1. cubic ZrAuGa (F-43m, #216): r²SCAN+rVV10 calculated minimum vertical band gap 0.872 eV
2. monoclinic AgPO3 (C2/m, #12): r²SCAN50 calculated minimum vertical band gap 5.584 eV
3. triclinic MgBi4O8 (P-1, #2), biaxially strained by +2% in the (001) plane: GW (G0W0@HSE06) calculated minimum vertical band gap 2.589 eV
4. orthorhombic GeH3Cl (Cmc21, #36), at 3 GPa: evGW@r²SCAN calculated minimum vertical band gap 8.293 eV
5. cubic ScAlF6 (Fm-3m, #225): QSGW calculated minimum vertical band gap 13.84 eV
6. rhombohedral SnB2TiS6 (R-3, #148), biaxially strained by -0.5% in the (0001) plane: DFT-PBEsol (remark: doubtful: the gap is so narrow that the bands may be crossed or inverted) calculated minimum vertical band gap 0.283 eV
7. brownmillerite-type Sr2In2O5, +1.6% [100] uniaxial strain, lateral dimensions fixed: DFT (LDA) calculated minimum vertical band gap 0.875 eV
8. trigonal ScIn2N3 (P3m1, #156), biaxially strained by -1% in the (0001) plane: DFT-r2SCAN calculated minimum vertical band gap 1.056 eV
9. Ga5P2As2Sb (Imm2): HLE17 calculated minimum vertical band gap 0.609 eV
10. BaSrAuSb (F-43m): DFT-HSE06 calculated minimum vertical band gap 1.364 eV, m_h* (harmonic average over directions) 0.237 m_0, modulus of rigidity (Hill average) 20.09 GPa, isotropic Young's modulus in the Voigt–Reuss–Hill (VRH) scheme 50.60 GPa, elastic stiffness coefficient c11 74.22 GPa, elastic stiffness coefficient c12 15.50 GPa
11. rhombohedral Bi2Te3 (R-3m, #166), at 6 GPa: rVV10 calculated minimum vertical band gap 0.208 eV [experimental value: Bi2Te3 (R-3m) at ambient pressure: smallest direct gap 0.18 eV]
12. orthorhombic Cs2AgTaSe4 (Fddd, #70), -1% [010] uniaxial strain: optPBE-vdW calculated minimum vertical band gap 2.222 eV
13. tetragonal La2Mn2O3Se2 (I4/mmm, #139): optB86b-vdW calculated minimum vertical band gap 0.552 eV
14. hexagonal BaInBO3F2 (P63/m, #176): HSE03 calculated minimum vertical band gap 5.739 eV
15. tetragonal Cs5AuO2Se (P4/mmm, #123), at the lattice parameters of Cs5AuO2Te: DFT (LDA) calculated minimum vertical band gap 1.176 eV
16. orthorhombic Fr2CuAgO4 (Amm2, #38): DFT-HSE06 calculated minimum vertical band gap 3.171 eV
17. PtS (P42/mmc), -1.6% biaxial strain in the (110) plane: DFT-HSE06 calculated minimum vertical band gap 1.911 eV, E_strained − E_unstrained 4.832 meV/atom, half-trace of the in-plane stress tensor (compression negative) -2.584 GPa [experimental value: unstrained PtS (P42/mmc): optical gap 0.8 eV (298 K)]
18. rhombohedral Li2ZrCl6 (R-3, #148): rev-vdW-DF2 calculated minimum vertical band gap 3.524 eV
19. tetragonal Si2CGe (P-4m2, #115): DFT-HSE06 calculated minimum vertical band gap 0.513 eV
20. tetragonal Sr3Al2O6 (I4/mmm, #139): DFT-HSE06 calculated minimum vertical band gap 3.862 eV, m_h* (harmonic average over directions) 1.049 m_0 [experimental value: Sr3Al2O6 (Pa-3): band gap 6.3 eV]
21. orthorhombic InCuHfSe3 (Cmcm, #63): DFT-HSE06 calculated minimum vertical band gap 0.714 eV, m_h* (harmonic average over directions) 0.229 m_0
22. monoclinic C4S6 (P21/c, #14): HSE06+D3(BJ) calculated minimum vertical band gap 2.355 eV
23. trigonal Mg3Cd3Se2Te4 (P3m1, #156), biaxially strained by +0.5% in the (0001) plane: DFT-HSE06 calculated minimum vertical band gap 1.761 eV
24. rhombohedral ordered Ga0.4Al0.6N (R3m, #160), (0001) in-plane biaxial strain of -3.6%, no out-of-plane cell relaxation: GW (G0W0@r²SCAN) calculated minimum vertical band gap 4.922 eV [experimental value: Ga0.4Al0.6N (alloy, P63mc): band gap 5.0 eV (film, 10 K, band-edge photoluminescence peak)]
25. ZnWO4 (P2/c), -1% uniaxial strain along [010]: DFT-HSE06 calculated minimum vertical band gap 4.568 eV, E_strained − E_unstrained 0.470 meV/atom, σ_uniaxial (tensile > 0) -1.388 GPa
26. monoclinic NaVOCl4 (C2, #5), at the lattice parameters of NaTaOCl4: LDA+U calculated minimum vertical band gap 1.515 eV
27. rhombohedral ordered MgS0.2Se0.8 (R3m, #160): DFT-HSE06 calculated minimum vertical band gap 3.626 eV
28. orthorhombic Pb3SeTe2 (Immm, #71), biaxially strained by -1% in the (001) plane: LC-ωPBE calculated minimum vertical band gap 4.165 eV
29. orthorhombic Ca2SiGeO6 (Pmc21, #26): PBE0 calculated minimum vertical band gap 6.640 eV
30. MgCd2WO6 (R3), +4.5% shear strain between [0001] and [11-20]: DD-r²SCANH+SOC calculated minimum vertical band gap 4.754 eV
31. tetragonal CuCd2GaS4 (I-4, #82), at the lattice parameters of CuHg2GaS4: DFT-HSE06 calculated minimum vertical band gap 1.810 eV
32. rhombohedral CdMg3Se3Te (R3m, #160): PBEsol+U calculated minimum vertical band gap 1.589 eV